Calculated properties

We ran SevenNet-0 (machine-learned potential) on CuMgZn (space group Imma) ([100] axis strained uniaxially by +2%) and found that its energy relative to the unstrained structure is 0.959 meV atom⁻¹ and its uniaxial tensile stress (negative in compression) is 0.983 GPa. When Ge4K3Li (space group Pnma) is calculated with PBE+D3(BJ), the average volume per atom is 28.4 A^3/atom. We ran DFT (PBE) on Al3As4Ga3P2 (space group P3m1) (+3.38% [1-100]/[0001] shear strain) and found that its calculated minimum direct energy gap is 1.085 eV. When Ge2HfNiSi2 (space group C2) is calculated with DFT (PBEsol), the average volume per atom is 15.2 A^3/atom. When an isolated sheet of SSeW (strained +2% along both in-plane axes) is calculated with RPBE (remark: doubtful), the VBM depth below vacuum is 5.66 eV. We ran PW91 on O6Pb2SnTi (space group I4mm) (remark: doubtful: it includes the strain energy of another functional's geometry) and found that its E_f is -1.83 eV/atom. When beta-Li3Sb ((111) plane strained biaxially by +2.4%) is calculated with DFT (PBE), the lattice parameter a is 6.655 Å, the density is 3.214 g/cm³, the average nearest-neighbor distance is 2.833 Å, the shortest bond length from Li to its first coordination sphere is 2.829 Å, the maximum distance from Li to its first-shell neighbors is 2.899 Å and the relative change in the (111) interplanar spacing is -0.028 %. When unstrained Li3Sb (Fm-3m) is measured, a = 6.572 Å (powder). When unstrained Li3Sb (β, Fm-3m) is measured, the density is 3.29 g/cm³. When Cr3MnSi4 (space group R3) ((0001) plane strained biaxially by +1.6%) is calculated with MACE-MPA-0 (machine-learned potential), the average volume per atom is 12.7 A^3/atom. When Al4CuRh (space group I422) is calculated with PET-OMat-S (machine-learned potential), the min. optical phonon freq. at Γ (imag. as negative) is 126.5 1/cm. We ran PBE+D3 on LiSbSe2 (space group R-3m) and found that its hole effective mass (harmonic mean over directions) is 0.693 m0, its G_Hill is 27.46 GPa, its VRH Young's modulus is 67.98 GPa, its C11 is 90.00 GPa and its C12 is 25.80 GPa. When Fe3Co4Pt (space group I4/mmm) is calculated with r2SCAN meta-GGA, the near-Fermi-level density of states (DOS, window half-width ≈ 0.2 eV) is 0.456 states/eV per atom, the spin polarization near EF is -51.32 % and the maximum atom-resolved spin moment is 3.076 Bohr magnetons. When Br6K2Sn (space group P4/mnc) is calculated with LAK, the E_f is -1.51 eV/atom. In the lab, Br6K2Sn (phase not stated) shows a formation enthalpy of -1218 kJ/mol (298 K). We ran DFT (PBE) on 6H-CSi (space group P63mc) and found that its calculated band-gap energy is 2.02 eV. Experimentally, it has a band gap of 2.86 eV (α (mainly 6H), 298 K). We ran PBE+rVV10L on PtS4Ti (space group P2/m) (at a pressure of 1.5 GPa) and found that its average volume per atom is 18.5 A^3/atom. When γ-Ag5Zn8 (+3% [111] uniaxial strain, lateral dimensions fixed) is calculated with CHGNet 0.3.0 (machine-learned potential), the energy relative to the unstrained structure is 3.818 meV atom⁻¹ and the uniaxial tensile stress (negative in compression) is 2.309 GPa. When LuScTa2O8 (space group P2) (-0.8% biaxial strain in the (001) plane) is calculated with MACE-MPA-0 (machine-learned potential), the average volume per atom is 12.2 A^3/atom. When Al4TaTi (space group Amm2) is calculated with PW91, the near-Fermi-level density of states (DOS, window half-width ≈ 0.2 eV) is 0.576 states/eV per atom. When MoO9W2 (space group Cmmm) is calculated with HSE06@PBE, the calculated minimum direct energy gap is 2.613 eV. When GaP (space group R-3m) ((0001) plane strained biaxially by +1.2%) is calculated with HSE06@PBE, the calculated minimum direct energy gap is 1.826 eV. Experiment gives unstrained GaP (F-43m) a smallest direct gap of 2.78 eV (298 K, at zone centre). When cubic perovskite CaO3V (at a pressure of 3 GPa) is calculated with DFT (PBE), the average volume per atom is 10.8 A^3/atom. We ran DFT-LDA on GeHfO8Si2 (space group I-4m2) and found that its effective mass of electrons is 0.36 m0. We ran SCAN on Mg2O6TiZr (space group P4/mmm) (under a pressure of 5 GPa, starting symmetry P4/mmm) and found that its calculated minimum direct energy gap is 1.801 eV. We ran DFT (PBEsol) on cubic Br3PbRb (remark: without LO-TO splitting) and found that its highest phonon wavenumber at q = 0 (without LO–TO splitting) is 105 1/cm. We ran r2SCAN meta-GGA on an isolated sheet of Hf4SSe7 and found that its VBM depth below vacuum is 5.94 eV. We ran optB88-vdW on As2TiW (space group Imm2) ((010) plane strained biaxially by +1%) and found that its average volume per atom is 17.1 A^3/atom. We ran SevenNet-l3i5 (machine-learned potential) on Cl2Sr (space group I41/amd) and found that its average volume per atom is 37.9 A^3/atom. Experiment gives Cl2Sr (Fm-3m) a volume of 28.23 Å³/atom (diffraction). When NaCrSe2 (space group R-3m) is calculated with DFT (PBE), the average volume per atom is 21.1 A^3/atom. Measurements on it find a volume of 20.34 Å³/atom (4 K, diffraction). When SnGe2SiO8 (space group C2) (-3% biaxial strain in the (100) plane) is calculated with SevenNet-0 (machine-learned potential), the average volume per atom is 15.7 A^3/atom. When N3Sc2Y (space group C2/m) (C2/m site ordering, fraction of unlike pairs = 50%) is calculated with r2SCAN meta-GGA (remark: doubtful), the effective mass of electrons is 0.24 m0. When CuNi (space group P4/nmm) is calculated with PET-OMat-S (machine-learned potential), the average volume per atom is 11.2 A^3/atom. When Ba2Cl2CoO6Se2 (space group Pnnm) ([010] axis strained uniaxially by -0.5%) is calculated with DFT (PBEsol), the magnetic moment per atom is 0.23 μB per atom. When L10 FeNi is calculated with DFT (PBE), the density is 8.371 g/cm³, the average nearest-neighbor distance is 2.518 Å, the lattice parameter a is 2.518 Å, the lattice parameter c is 3.585 Å and the closest interatomic contact involving nickel is 2.518 Å. In the lab, it shows a = 2.533, c = 3.582 Å (tetrataenite, tetraauricupride type, primitive tetragonal cell, Z=1). In the lab, FeNi (tetrataenite, P4/mmm) shows a density of 8.28 g/cm³.